1. Y₃CuO (space group P4/mbm): r2SCAN density of states within about 0.2 eV of the Fermi level 0.724 states/eV per atom
2. ZrNi₂In₅ (space group I4/mmm), biaxially strained by +1% in the (001) plane: r2SCAN density of states within about 0.2 eV of the Fermi level 0.365 states/eV per atom, energy relative to the unstrained cell 1.821 meV/atom, mean in-plane stress, positive in tension 1.524 GPa
3. hexagonal close-packed Ni, +3% axial strain along [0001] at fixed cross-section: LDA density of states within about 0.2 eV of the Fermi level 1.988 states/eV per atom, mean Fermi velocity 2.181 10⁵ m/s, spin polarisation near the Fermi level -81.74 %, largest spin moment on one atom 0.625 μB; vs lab value: unstrained Ni (Fm-3m): ordered moment 0.62 μB (for Ni, neutron scattering)
4. C15 TiCr₂, +2.4% axial strain along [111] at fixed cross-section: MGGAC (remark: doubtful: the k-mesh, or the interpolation on it, may be too coarse) density of states within about 0.2 eV of the Fermi level 0.487 states/eV per atom
5. Sc2SbSe (space group R-3m), -3.6% biaxial strain in the (11-20) plane, other dimensions held: r2SCAN density of states within about 0.2 eV of the Fermi level 0.445 states/eV per atom, mean Fermi velocity 5.278 10⁵ m/s, energy relative to the unstrained cell 37.38 meV/atom, mean in-plane stress, positive in tension -7.946 GPa
6. CdCoOS (space group P4/nmm): BLYP density of states within about 0.2 eV of the Fermi level 0.892 states/eV per atom, spin polarisation near the Fermi level -67.32 %, largest spin moment on one atom 2.012 μB
7. Cd₃SiO (space group Imma): r2SCAN density of states within about 0.2 eV of the Fermi level 0.149 states/eV per atom
8. L12 HfPt₃: rev-vdW-DF2 density of states within about 0.2 eV of the Fermi level 0.071 states/eV per atom, shear modulus (Hill average) 118.7 GPa, Young's modulus (Hill average) 306.8 GPa, elastic constant C11 374.3 GPa, elastic constant C12 182.9 GPa, elastic constant C44 137.0 GPa